Calculated properties

crystal	symmetry	case	method	remark	result	lab value
YVO3	Imma	+1% uniaxial strain along [010]	PBEsol	-	electronic density of states near the Fermi level (within about 0.2 eV) 0.525 states/eV per atom; near-EF spin polarization 98.83 %; max. atomic spin moment ms 1.765 Bohr magnetons; elastic strain energy 0.565 meV atom⁻¹; uniaxial stress (+ tensile, − compressive) 1.956 GPa	unstrained YVO3 (low-temperature perovskite phase (below 75 K), Pnma): ordered moment 1.72 μB (single crystal, for V, neutron diffraction magnetic refinement)
NiPdCo	I4mm	-	PBE	-	electronic density of states near the Fermi level (within about 0.2 eV) 1.109 states/eV per atom; ⟨vF⟩ 3.038 10⁵ m/s; near-EF spin polarization -69.12 %; max. atomic spin moment ms 1.856 Bohr magnetons	-
ReSn₂Ti₂Se₁₀	-	2D form	PBE	-	electronic density of states near the Fermi level (within about 0.2 eV) 0.505 states/eV per atom; near-EF spin polarization 2.44 %; max. atomic spin moment ms 0.297 Bohr magnetons	-
PtTiSi₂	Pmn2₁	-	PBE	-	electronic density of states near the Fermi level (within about 0.2 eV) 0.374 states/eV per atom	-
Al₂SrGeO₆	P4/mmm	at p = 2 GPa	PBEsol	-	electronic density of states near the Fermi level (within about 0.2 eV) 0.672 states/eV per atom	-
Ag3In3SnSb	Pmm2	-	PBE+SOC	doubtful: the k-mesh, or the interpolation on it, may be too coarse	electronic density of states near the Fermi level (within about 0.2 eV) 0.374 states/eV per atom	-
PtAg₃	Pm3̄m	under biaxial strain of +0.75% in the (001) plane	MS2	-	electronic density of states near the Fermi level (within about 0.2 eV) 0.294 states/eV per atom; ⟨vF⟩ 8.354 10⁵ m/s	-
TiNbO4	Cmmm	+1.12% shear strain between [010] and [001]	PBE	-	electronic density of states near the Fermi level (within about 0.2 eV) 0.607 states/eV per atom; elastic strain energy 0.423 meV atom⁻¹; tangential stress 1.086 GPa	-
Y2VN2O2	P-6m2	at 2.5 GPa	PBE	-	electronic density of states near the Fermi level (within about 0.2 eV) 0.446 states/eV per atom; near-EF spin polarization 83.25 %; max. atomic spin moment ms 0.584 Bohr magnetons	-
Ir₃Pt₂CoFe₂	Pmm2	-	PBE	-	electronic density of states near the Fermi level (within about 0.2 eV) 1.034 states/eV per atom; near-EF spin polarization 9.16 %; max. atomic spin moment ms 2.899 Bohr magnetons	-
TaSi3C2Ge2	P3m1	-	GFN1-xTB (tight binding)	-	electronic density of states near the Fermi level (within about 0.2 eV) 0.547 states/eV per atom; modulus of rigidity (Hill average) 27.31 GPa; polycrystalline Young's modulus (Hill) 75.29 GPa; elastic stiffness coefficient c11 123.9 GPa; elastic stiffness coefficient c12 66.04 GPa; elastic stiffness coefficient c13 100.8 GPa	-
WNbO₅	Amm2	under biaxial strain of +2.4% in the (001) plane	PBE	-	electronic density of states near the Fermi level (within about 0.2 eV) 0.492 states/eV per atom; elastic strain energy 22.16 meV atom⁻¹; mean in-plane stress (negative in compression) 10.36 GPa	-
CuBaP	P6₃/mmc	at p = 1 GPa	BLYP	-	electronic density of states near the Fermi level (within about 0.2 eV) 0.147 states/eV per atom	-
NiPdPt₂Si₄	Pm	-	LDA	-	electronic density of states near the Fermi level (within about 0.2 eV) 0.264 states/eV per atom	-
PtNi3Al4	R3	-	r2SCAN+rVV10	doubtful	electronic density of states near the Fermi level (within about 0.2 eV) 0.238 states/eV per atom	-
Nb₃TaC₂N₂	I4/mmm	under biaxial strain of -1.5% in the (001) plane	vdW-DF-cx	-	electronic density of states near the Fermi level (within about 0.2 eV) 0.401 states/eV per atom	-
TaNbCr2Al2C2	P3m1	-	PBE	-	electronic density of states near the Fermi level (within about 0.2 eV) 0.518 states/eV per atom	-
ReMo₃S₈	-	2D form	PBE	-	electronic density of states near the Fermi level (within about 0.2 eV) 0.412 states/eV per atom	-
CoRuGeSi	P4mm	lattice parameters set to RuIrGeSi values	PBEsol	-	electronic density of states near the Fermi level (within about 0.2 eV) 0.515 states/eV per atom; near-EF spin polarization -22.39 %; max. atomic spin moment ms 0.667 Bohr magnetons; direction-averaged Drude plasma frequency 3.932 eV; free-carrier plasma energy in the ab plane 4.115 eV; intraband plasma frequency ωp (E ∥ c) 3.537 eV	-
WS3	Pm-3m	-	r2SCAN	-	electronic density of states near the Fermi level (within about 0.2 eV) 0.624 states/eV per atom; ⟨vF⟩ 5.256 10⁵ m/s	-
Nb₂Zr₂HfN₅	Immm	under biaxial strain of +2% in the (001) plane	PBEsol	-	electronic density of states near the Fermi level (within about 0.2 eV) 0.411 states/eV per atom; elastic strain energy 12.89 meV atom⁻¹; mean in-plane stress (negative in compression) 9.467 GPa	-
Ti₃AgSe₆	P3̄m1	-	LDA (VWN)	-	electronic density of states near the Fermi level (within about 0.2 eV) 0.466 states/eV per atom	-
NiFe₂	P3̄m1	-	PBEsol	-	electronic density of states near the Fermi level (within about 0.2 eV) 1.063 states/eV per atom; ⟨vF⟩ 2.814 10⁵ m/s; near-EF spin polarization -34.43 %; max. atomic spin moment ms 2.444 Bohr magnetons; energy difference ΔE with respect to the Cmme phase 42.13 meV atom⁻¹	-
ordered Ta₀.₅Nb₀.₅C	Pmm2	lattice parameters set to TaNbN₂ values	r2SCAN	-	electronic density of states near the Fermi level (within about 0.2 eV) 0.703 states/eV per atom	-
Ta₃Ge₂Si₄	C2	uniaxial strain ε = +2% along [100]	PW91+SOC	-	electronic density of states near the Fermi level (within about 0.2 eV) 0.367 states/eV per atom	-
CoCu	R-3m	-	PBE	-	electronic density of states near the Fermi level (within about 0.2 eV) 0.924 states/eV per atom; ⟨vF⟩ 3.623 10⁵ m/s; near-EF spin polarization -63.53 %; max. atomic spin moment ms 1.685 Bohr magnetons; energy difference ΔE with respect to the P6̄m2 phase -11.44 meV atom⁻¹	-
GeSe	P6₃/mmc	-	rVV10	-	electronic density of states near the Fermi level (within about 0.2 eV) 0.109 states/eV per atom; modulus of rigidity (Hill average) 29.88 GPa; polycrystalline Young's modulus (Hill) 75.65 GPa; energy difference ΔE with respect to the Pnma phase 73.68 meV atom⁻¹; ν_VRH 0.266; polycrystalline longitudinal sound velocity 4.240 km/s	-
TiGeCSi	P3m1	-	PBE	-	electronic density of states near the Fermi level (within about 0.2 eV) 0.133 states/eV per atom	-
Al₃Co₄Si	R3	under biaxial strain of -0.8% in the (0001) plane	PBEsol	-	electronic density of states near the Fermi level (within about 0.2 eV) 0.807 states/eV per atom; max. atomic spin moment ms 0.000 Bohr magnetons	-
WPbSe₄	P2/m	lattice parameters set to SnWSe₄ values	vdW-DF-cx	-	electronic density of states near the Fermi level (within about 0.2 eV) 0.336 states/eV per atom	-
AuCu3-type In₃Sc	Pm3̄m	-	vdW-DF-C09	-	electronic density of states near the Fermi level (within about 0.2 eV) 0.510 states/eV per atom; ⟨vF⟩ 5.818 10⁵ m/s	-
TiRuP	P-62m	-	PBEsol	-	electronic density of states near the Fermi level (within about 0.2 eV) 0.750 states/eV per atom	-